Crystal & Symmetry & System & Method & Remark & Result & lab value \\
\hline
HfCrIr$_2$ & P2/m & - & DFT-LDA & doubtful: it includes the strain energy of another functional's geometry & energy of formation -0.44 eV per atom & - \\
orthorhombic SiSe$_2$ & Ibam & ε$_{biax}$ = -3% in the (001) plane & DFT-LDA & doubtful: it relaxed to a cell whose proportions differ from the given one's by over 8% & volume 24.3 Å³ per atom & unstrained SiSe2 (Ibam): volume = 28.28 Å³/atom (diffraction) \\
36H-SiC & P3m1 & +4.5% uniaxial strain parallel to [0001] & r²SCAN & - & energy relative to the unstrained cell 34.48 meV/atom; uniaxial stress, positive in tension 22.95 GPa & - \\
Zr$_2$FeGaC & P4/mmm & - & HSE & not the ground state & volume 16.0 Å³ per atom & - \\